{"compound": "Ge2 Mg2 O8 Sn1", "space_group": "C2/m", "method": "OFR2", "remark": "doubtful: the cell and its end members may not have kept one structure", "enthalpy of mixing ΔH_mix from the C2/m end members Mg₂Ge₃O₈ and Mg₂Sn₃O₈ [meV atom⁻¹]": 20.97}
{"compound": "Ge2 La1 Mg1 Ni2", "space_group": "P3̄m1", "method": "HSE06 hybrid DFT", "remark": "doubtful: it includes the strain energy of another functional's geometry", "heat of formation [eV per atom]": -0.64}
{"compound": "ZnCdO2", "space_group": "I-42d", "system": "at 12 GPa", "method": "HSE06 hybrid DFT", "volume [Å^3/atom]": 12.0}
{"compound": "Ge7S2Se2Te3", "space_group": "R-3m", "method": "DFT-LDA", "remark": "doubtful: the gap is so narrow that the bands may be inverted", "hole effective mass m_h* harmonically averaged over directions [m₀]": 0.030}
{"compound": "C3 Ge1 Si2", "space_group": "P3m1", "system": "same cell size and shape as TiSi₂C₃", "method": "DFT (PBEsol)", "remark": "without LO-TO splitting", "maximum zone-center phonon frequency (no LO-TO splitting) [cm-1]": 869}
{"compound": "Al4 Ga1 Ti5", "space_group": "P4/mmm", "method": "PET-MAD-S 1.6 (machine-learned potential)", "incompressibility [GPa]": 113}
{"compound": "Li2 Na1 S4 Ta1", "space_group": "P4̄2m", "system": "(001) plane strained biaxially by +4.5%, remaining dimensions unchanged", "method": "HSE06 hybrid DFT", "calculated direct band gap [eV]": 4.377}
{"compound": "Mo1 Sn1 Ti6", "space_group": "Pm3̄", "method": "r2SCAN meta-GGA", "calculated electronic band gap [eV]": 0.00}
{"compound": "Cu1 Hf1 Ta1 Zr1", "space_group": "I4/mmm", "method": "PET-OMat-S (machine-learned potential)", "heat of formation [eV per atom]": 0.03}
{"compound": "Al2 Mg1 Se4", "space_group": "P4̄2m", "method": "DFT (PBEsol)", "CBM effective mass [m₀]": 0.21}
{"compound": "B2 LuZn", "space_group": "Pm-3m", "measured": "volume = 21.27 Å³/atom (diffraction)", "method": "MS0", "volume [Å^3/atom]": 20.5}
{"compound": "Ga2 Ni3 Y1", "space_group": "Cmmm", "method": "HSE06 hybrid DFT", "remark": "doubtful: it includes the strain energy of another functional's geometry", "heat of formation [eV per atom]": -0.55}